formula & space group & system & functional & theoretical band gap [eV] & measured \\
\hline
PtBaSi & P2$_{1}$3, No. 198 & (0 0 1) surface, 6.6 Å film & PBE & 0.00 & - \\
SnAg$_{2}$BaSe$_{4}$ & I222, No. 23 & (0 0 1) surface, 8.6 Å film & PBEsol & 0.87 & bulk SnAg2BaSe4 (I222): band gap = 1.42 eV (298 K, diffuse reflectance) \\
MgZn5O6 & P31m & (10-10) surface, 4.9 Å film & HSE06@PBE & 3.57 & - \\
WP & - & (100) film, about 11 Å thick, with C for the outermost P & LDA & 0.00 & - \\
1T-tin diselenide & - & two-dimensional (2D) nanosheet, 3 layers & HSEsol & 1.22 & bulk SnSe2 (P-3m1): band gap = 1.23 eV (piezoreflectance and absorption) \\
AlFe$_{6}$AsN$_{2}$ & I$\bar{4}$2m, No. 121 & (1 0 0) surface, 10.4 Å film & r2SCAN & 0.00 & - \\
CuZrSi$_{2}$ & P4/nmm, No. 129 & - & RPBE & 0.00 & - \\
W2S3Se & Cm & sheet, 2 layers & GLLB-SC & 1.68 & - \\
PtRbCsCl$_{6}$ & F$\bar{4}$3m, No. 216 & (1 1 0) surface, 14.7 Å film & HSE06@PBE & 3.31 & - \\
SnGeF4 & P21 & sheet, 2 layers & LDA & 3.71 & - \\
ordered Sn$_{0.5}$Ge$_{0.5}$O$_{2}$ & Cmmm, No. 65 & - & PBE & 0.63 & - \\
W3MoS8 & Cm & - & PBE0@PBE & 1.99 & Mo0.25W0.75S2 (alloy, P63/mmc): band gap = 2.27 eV (1 layer, 300 K, scanning tunnelling spectroscopy) \\
NaKSe & F$\bar{4}$3m, No. 216 & - & B3LYP & 3.32 & - \\
Si$_{5}$CGe$_{4}$ & Imm2, No. 44 & (1 0 0) surface, 7.5 Å film & PBEsol0 & 0.86 & - \\
GaInO$_{3}$ & R$\bar{3}$, No. 148 & - & PBE0@PBE & 4.05 & GaInO3 (β-Ga2O3 type, C2/m): band gap = 3.3 eV (approximate) \\
Zr3C2N & Immm & - & rev-vdW-DF2 & 0.00 & - \\
GaTeCl & Pnnm, No. 58 & two-dimensional (2D) nanosheet, 1 layer & HSE06@PBE & 3.19 & - \\
Sn2Ge2SSe3 & Pm & - & PW91 & 0.71 & - \\
ordered InSe$_{0.5}$S$_{0.5}$ & Pmn2$_{1}$, No. 31 & (1 0 0) surface, 4.1 Å film & LDA & 1.02 & - \\
Ge$_{2}$PBr & Pmn2$_{1}$, No. 31 & - & rev-vdW-DF2 & 1.08 & - \\
ordered Sn$_{0.5}$Ge$_{0.5}$Se$_{0.75}$S$_{1.25}$ & - & two-dimensional (2D) nanosheet & PW91 & 0.58 & - \\
Cs2HfCl6 & Fm-3m & (111) surface, 17.9 Å film & optB88-vdW & 4.28 & bulk Cs2HfCl6 (Fm-3m): optical gap = 5.6 eV (powder, photoluminescence excitation maximum of the intrinsic 375 nm emission) \\
lithium oxide & Fm$\bar{3}$m, No. 225 & (1 1 0) surface, 4.9 Å film & HSE06@PBE & 4.42 & bulk Li2O (Fm-3m): band gap = 8.0 eV (single crystal) \\
lanthanum cobaltite & R$\bar{3}$c, No. 167 & - & PBEsol & 0.00 & band gap = 0.5 eV (perovskite, low-spin state, t2g to eg gap) \\
B$_{2}$NP & R3m, No. 160 & (11$\bar{2}$0) surface, 5.8 Å film & optB88-vdW & 1.30 & - \\
In6SbAs2P3 & P31m & (10-10) surface, 13.0 Å film & r2SCAN+D3(BJ) & 1.21 & - \\
Cu$_{2}$Co & Fm$\bar{3}$m, No. 225 & (1 1 0) surface, 5.9 Å film & PBEsol & 0.00 & - \\
AgLi & R$\bar{3}$m, No. 166 & (10$\bar{1}$0) surface, 4.2 Å film & PBE & 0.00 & - \\
ordered Zr$_{0.5}$Ti$_{0.5}$O$_{2}$ & C2/m, No. 12 & (1 1 0) surface, 7.4 Å film & r2SCAN & 3.72 & bulk Zr0.5Ti0.5O2 (alloy, Pbcn): band gap = 3.65 eV (diffuse reflectance at room temperature) \\
NiPt$_{5}$Si$_{3}$ & Amm2, No. 38 & (0 1 0) surface, 5.6 Å film & PBEsol & 0.00 & - \\
CdPbSSe & P3m1, No. 156 & - & rVV10 & 0.45 & - \\
LiNbO2 & P63/mmc & - & r2SCAN & 1.82 & - \\